Simulation summary

rhombohedral BaTiO3 (space group R3m), Rh substituting for Ti, 1 in 7
functional: HSE
calculated widest gap near the Fermi level: 1.589 eV
calculated gap between filled and empty levels: 1.277 eV
net spin moment of the cell: 1 μB
largest spin moment on one atom: 0.662 μB
experimental value: undoped BaTiO3 (tetragonal, P4mm): band gap = 3.3 eV

ordered AgIn₀.₅Al₀.₅Te₂ (space group No. 82), Cd_Ag (site 1 of 2), 1/10 substitution
functional: rev-vdW-DF2
calculated widest gap near the Fermi level: 0.408 eV
calculated gap between filled and empty levels: 0.000 eV

stannite-type CuInS₄Zn₂
functional: GW (G0W0 from HSE06)
calculated widest gap near the Fermi level: 2.052 eV
calculated gap between filled and empty levels: 2.052 eV

S₂Sb₂Te (space group No. 160), Bi_Sb (next to 3 S and 3 Te), 1/14 substitution
functional: HSE06+D3(BJ)
remark: doubtful: the cells may differ in a second way, such as a distortion that only some of them made, so their differences needn't come from the stated change
calculated widest gap near the Fermi level: 1.179 eV
calculated gap between filled and empty levels: 1.179 eV

POF (space group P21)
functional: HSE06+D3
calculated widest gap near the Fermi level: 5.359 eV
calculated gap between filled and empty levels: 5.359 eV

Ir₂K₃O₆ (space group No. 148)
functional: HSE
calculated widest gap near the Fermi level: 0.689 eV
calculated gap between filled and empty levels: 0.237 eV

Mg₂OS (space group No. 59), Po_S, 1/8 substitution
functional: DD-RSH-CAM
calculated widest gap near the Fermi level: 4.510 eV
calculated gap between filled and empty levels: 4.510 eV

A-type O₃Y₂ (space group No. 164), W_Y, 1/18 substitution
functional: HSE
remark: doubtful
calculated widest gap near the Fermi level: 2.953 eV
experimental value: undoped O3Y2 (Ia-3): band gap = 5.5 eV

Pb₃S₂Te (space group No. 2), Sb_Te, 1/4 substitution
functional: HSE
calculated widest gap near the Fermi level: 0.747 eV
calculated gap between filled and empty levels: 0.000 eV

ZnTe (space group F-43m), Zr substituting for Zn, 1 in 16
functional: HSE
calculated widest gap near the Fermi level: 1.325 eV
calculated gap between filled and empty levels: 0.783 eV
net spin moment of the cell: 2 μB
largest spin moment on one atom: 1.229 μB
experimental value: undoped ZnTe (F-43m): band gap = 2.26 eV

K₂Se₃Sn (space group No. 2), V_K[0] (6-fold site), periodic cell with 36 atoms
functional: DD-r2SCANH
calculated widest gap near the Fermi level: 2.303 eV
calculated gap between filled and empty levels: 2.303 eV
net spin moment of the cell: 1 μB
largest spin moment on one atom: 0.285 μB

Pb₄S₄SeSn (space group No. 12)
functional: TASK
calculated widest gap near the Fermi level: 1.109 eV
calculated gap between filled and empty levels: 1.109 eV

ZrGeO4 (space group I41/a), Pt substituting for Zr, 1 in 4
functional: GGA-PBEsol
calculated widest gap near the Fermi level: 1.854 eV
calculated gap between filled and empty levels: 1.854 eV

chalcopyrite MgP₂Si, Pb_Si, 1/10 substitution
functional: HSE
calculated widest gap near the Fermi level: 2.077 eV
calculated gap between filled and empty levels: 2.077 eV
experimental value: undoped MgP2Si (chalcopyrite, I-42d): band gap = 2.03 eV (298 K, pseudodirect, E perpendicular to c, photoconductivity)

CsAcS2 (space group R-3m), As substituting for S, 1 in 14
functional: HSE
calculated widest gap near the Fermi level: 1.386 eV
calculated gap between filled and empty levels: 1.067 eV
net spin moment of the cell: 1 μB
largest spin moment on one atom: 0.636 μB

ZrSn2Se6, sheet
functional: TM
calculated widest gap near the Fermi level: 0.493 eV
calculated gap between filled and empty levels: 0.493 eV